| compound | symmetry | theory | volume per atom [Å³/atom] | lab value |
|---|---|---|---|---|
| SrBiS2F | P4/nmm, no. 129 | rev-vdW-DF2 | 22.9 | volume = 22.98 Å³/atom (300 K, diffraction) |
| TiTaSiGe | Cm | PET-OMat-S (machine-learned potential) | 16.1 | - |
| BeCo | Pm-3m | PBEsol | 8.4 | volume = 8.85 Å³/atom (diffraction) |
| InGaAsP | Pmn21 | PBEsol | 24.0 | - |
| BiScSTe2 | R3m, no. 160 | PET-OMat-S+D3(BJ) (machine-learned potential) | 27.3 | - |
| diamond cubic Si | - | LDA | 19.6 | volume = 20.02 Å³/atom (diffraction) |
| rock-salt AgBr | Fm-3m, no. 225 | vdW-DF2 | 27.9 | volume = 24.07 Å³/atom (diffraction) |
| FeCo2Pt3 | P4/mmm, no. 123 | PBEsol | 13.1 | - |
| TaSSe | P6_3mc, no. 186 | PBE+D3(BJ) | 20.2 | - |
| RhCuAl4 | I422, no. 97 | PET-MAD-S 1.6 (machine-learned potential) | 15.1 | - |
| ordered Si0.875Ge0.125 | P-43m, no. 215 | PBE | 20.9 | - |
| TiSi3C4 | P3m1, no. 156 | PET-MAD-S 1.6 (machine-learned potential) | 11.0 | - |